| Compound | Symmetry | System | Theory | Volume [Å3/atom] | experiment |
|---|---|---|---|---|---|
| tetragonal ordered Ga0.4Al0.6As | I-4m2 | -0.8% biaxial strain parallel to (001) | GFN1-xTB (tight binding) | 22.4 | - |
| Nb4C3Si MAX phase | - | uniaxial strain ε = -3% along [0001] | DFT-r2SCAN | 12.4 | - |
| cubic perovskite SrTiO3 | - | uniaxial strain ε = +2.4% along [111] | DFT-PBEsol | 12.0 | unstrained SrTiO3 (Pm-3m): volume = 11.91 Å³/atom (diffraction) |
| SnGe2SiO8 | C2/m | - | rigid-ion Morse (force field) | 9.7 | - |
| orthorhombic In2GaP3 | Imm2 | - | DFT-r2SCAN | 23.8 | - |
| tetragonal Mn2SO6 | P42/mnm | - | PBE+U | 10.0 | - |
| trigonal ordered Mg0.375Zn0.625O | P3m1 | P3m1 ordering, 25% unlike pairs | DFT-PBEsol | 11.8 | - |
| cubic CoAl | P213 | uniaxial strain ε = -0.5% along [001] | DFT-PBE | 12.0 | - |
| rhombohedral TaVCSi | R3m | at a pressure of 15 GPa | PET-OMat-S (machine-learned potential) | 12.0 | - |
| L12 CuPt3 | - | - | DFT-PBEsol | 14.2 | - |
| ScInN2 | P4/mmm | - | DFT (LDA) | 11.7 | - |
| Hf4CN3 | Pm-3m | -0.5% biaxial strain in the (001) plane | DFT-PBEsol | 11.6 | - |
| Co2SiO4 | Fd-3m | -2% uniaxial strain along [001] | rigid-ion Morse (force field) | 9.6 | unstrained Co2SiO4 (Pnma): volume = 10.51 Å³/atom (55 K, diffraction) |
| Ga6Al2NP7 | Pm | +1.6% biaxial strain in the (100) plane | DFT-PBE | 20.0 | - |
| rhombohedral AsSbSe2Te | R3m | - | MACE-MPA-0+D3(BJ) (machine-learned potential) | 25.8 | - |
| monoclinic CoNi3Si8 | C2/m | +0.75% biaxial strain parallel to (010) | DFT-PBE | 13.3 | - |
| trigonal Ga3P2As | P3m1 | - | AM05 | 21.0 | - |
| rhombohedral ZnSnO3 | R3c | +1% biaxial strain parallel to (0001) | PBE+D3(BJ) | 11.7 | - |
| monoclinic CdPbO2 | P21/m | - | DFT-PBEsol | 18.7 | - |
| trigonal Cd2AsCl | P3m1 | at a pressure of 4.5 GPa | DFT-PBE | 25.6 | - |
| tetragonal Zr3Ga2 | P4/mbm | - | PET-MAD-S 1.6 (machine-learned potential) | 20.0 | volume = 19.94 Å³/atom (diffraction) |
| TaCdSe2 | P-6m2 | - | DFT-PBE | 24.1 | - |
| rhombohedral PdPtS2 | R3m | - | rev-vdW-DF2 | 17.6 | - |
| monoclinic TiTaAl2 | C2/m | uniaxial strain ε = +1.5% along [010] | DFT (LDA) | 15.6 | - |